DFT results

lanthanum orthoantimonate in Cmmm, no. 65 by PET-OMAD-S (machine-learned potential) => cell volume per atom 15.1 Å³/atom
cubic calcium hexafluorozirconate by DFT (r2SCAN) => cell volume per atom 19.4 Å³/atom
MgAg2SiS4 in I-42m, no. 121 by DFT-LDA => cell volume per atom 20.4 Å³/atom
ScHf3Zr2 in P-62m, no. 189 by hybrid DFT (HSE06) => cell volume per atom 23.2 Å³/atom
AgHg2GaTe4 in I-42m by r²SCAN+D3(BJ)-ATM+SOC => cell volume per atom 32.4 Å³/atom
Sr2SnS4 in Ama2, no. 40 by MACE-MPA-0 (machine-learned potential) => cell volume per atom 27.6 Å³/atom; vs observed: volume 26.61 Å³/atom (diffraction)
CuHSe in P-1, no. 2 by r²SCAN+D3(BJ) => cell volume per atom 17.3 Å³/atom
zinc sulfide in P63mc, no. 186, at 10 GPa by hybrid DFT (HSE06) => cell volume per atom 18.0 Å³/atom; vs observed: ZnS (10-layer polytype, P63mc) at ambient pressure: volume 19.76 Å³/atom (diffraction)
ordered Mg0.75Hg0.25Se in P-43m, no. 215 by PET-OMAD-S (machine-learned potential) => cell volume per atom 26.8 Å³/atom
BaSrAu4Ag2Zn4 in C2/m, no. 12 by PET-OMat-S (machine-learned potential) => cell volume per atom 22.1 Å³/atom
MgRuNiAl in F-43m, no. 216 by PET-OMat-S (machine-learned potential) => cell volume per atom 13.5 Å³/atom
NbNi2 in P6/mmm by AM05 => cell volume per atom 12.6 Å³/atom
Ba2Au2Ag2Sn3Ge in C2, no. 5 by HISS+SOC => cell volume per atom 25.5 Å³/atom
Zr2Fe2Ga in C2/m, no. 12 by HISS => cell volume per atom 15.7 Å³/atom
CsLaTe2 in R3m, no. 160, -1.2% uniaxial strain along [11-20] by MACE-MPA-0+D3(BJ) (machine-learned potential) => cell volume per atom 42.4 Å³/atom
Y3AgAl3Si2 in P-62m, no. 189 by MS-PBEl => cell volume per atom 20.0 Å³/atom